DFT results

Sc$_4$AlInN$_6$ (Cmmm), V$_{\mathrm{N}}^{0}$ center (site 1 of 4), 24 atoms/cell by WC => calculated E$_{LUMO}$ − E$_{HOMO}$ 0.000 eV
ZrSeTe (P-3m1) by PBE+D2 (remark: doubtful: it includes the strain energy of another functional's geometry) => E$_f$ -1.1 eV/atom
GaAlSb$_2$ (R3m) by PBEsol => V/N 29 Å^3/atom
Cu$_2$InAlO$_4$ (P-3m1) by PBE+D3(BJ) (remark: doubtful) => directional harmonic mean hole mass ⟨1/m$_h$*⟩⁻¹ 3.193 m0
NiAs-type CrTe(11-20) slab (P6$_3$/mmc), 6.1 Å thick film by r²SCAN => net magnetic moment μ 2.0 Bohr magnetons per atom
B2 LiPd by PBEsol => density of states N(E) averaged over approximately E$_F$ ± 0.2 eV 0.343 states/eV per atom, avg. Fermi velocity v$_F$ 7.555 10⁵ m/s
Ga$_2$AlAs$_3$ (P3m1), Al$_{\mathrm{Ga}}^{0}$ center (site 2 of 2), vs. pure elements, 24 atoms/cell by SCAN (remark: doubtful: it includes the strain energy of another functional's geometry) => defect formation energy -0.4 eV
CsInI2 (10-10) (P-3m1, no. 164), 17.9 Å thick film by PBEsol => calculated bandgap 2.4 eV
orthorhombic GeS (Pnma), sheet, 4 layers by HSE06@PBE => calculated bandgap 1.9 eV; vs measured: GeS (Pnma): band gap = 1.6 eV (nanostructure, 60 layers, absorption edge)
In$_2$AlN$_3$ (Imm2), Al$_{\mathrm{In}}^{0}$ center, 30 atoms/cell by HSE06@PBE => calculated largest energy gap near the Fermi level 1.727 eV, calculated E$_{LUMO}$ − E$_{HOMO}$ 1.727 eV
Si3Sn (P-4m2), As substituting for Si (next to 4 Si), under +1.6% of biaxial strain in the (001) plane, 1 in 24 by HSE06 (remark: doubtful) => total spin moment m$_s$ of the cell 0.202 μ_B, largest local spin magnetic moment μ$_{spin}$ 0.005 μ_B
nisbite (NiSb$_2$), (010) facet, 6.4 Å thick film by PBE => surface energy 0.8 J m-2